With HSE12s, we obtain for orthorhombic Ag<sub>5</sub>Pt (Pmmm, No. 47) a computed band gap of 0.0 eV.

Calculations on cubic LuAgZn<sub>2</sub> (Fm-3m, No. 225) with HISS+SOC yield a computed band gap of 0.0 eV.

With r2SCAN, we obtain for orthorhombic TaMo<sub>3</sub>Ni<sub>2</sub> (Fmm2, No. 42) a computed band gap of 0.0 eV.

Calculations on In2PdNi (P4/mmm) with HSEsol yield a computed band gap of 0.0 eV.

With r2SCAN, we obtain for trigonal Zr<sub>3</sub>S<sub>4</sub>Te<sub>2</sub> (P-3m1, No. 164) (-0.5% (0001) biaxial strain) a computed band gap of 0.0 eV.

With HSE06+D3(BJ), we obtain for tetragonal SnO a computed band gap of 0.0 eV. Experiment gives it a band gap of 0.7 eV (indirect, approximate).

Calculations on A15 Ta3Au (Pm-3n) (-0.5% uniaxial strain along [001]) with HSE06 yield a computed band gap of 0.0 eV. Experiment gives unstrained Ta3Au (A15, Pm-3n) a band gap of 0 eV (a metal, no gap).

Calculations on hexagonal ScPtZn (P-62m, No. 189) with vdW-DF-cx yield a computed band gap of 0.0 eV.

With MS1, we obtain for tetragonal Ba<sub>3</sub>BeN<sub>2</sub>O (P4/mmm, No. 123) a computed band gap of 0.8 eV.

Calculations on trigonal Zn<sub>6</sub>SSe<sub>5</sub> (P3m1, No. 156) with HISS yield a computed band gap of 2.9 eV.

With HSE06+D3, we obtain for 4H-SnS<sub>2</sub> (P6<sub>3</sub>mc, No. 186) a computed band gap of 2.4 eV. As measured, SnS2 (P63mc) has a band gap of 2.22 eV (4-layer polytype, optical absorption).

With HSE06, we obtain for monoclinic Sn<sub>4</sub>PbGeS<sub>2</sub>Te<sub>4</sub> (Cm, No. 8) a computed band gap of 0.4 eV.